formula; space group; method; enthalpy of formation [eV per atom]; lab value
AuSe; C2/m, #12; r2SCAN+D4; -0.11; formation enthalpy -7.95 kJ/mol (powder, 298.15 K, Knudsen effusion vapour pressure)
DyFeSi3; I4mm; DFT-r2SCAN; -0.50; -
La2C3; I-43d, #220; DFT-r2SCAN; -0.30; -
rocksalt HfN; Fm-3m, #225; DFT-r2SCAN; -1.92; formation enthalpy -88.24 kcal/mol, or -1.913 eV/atom (cubic)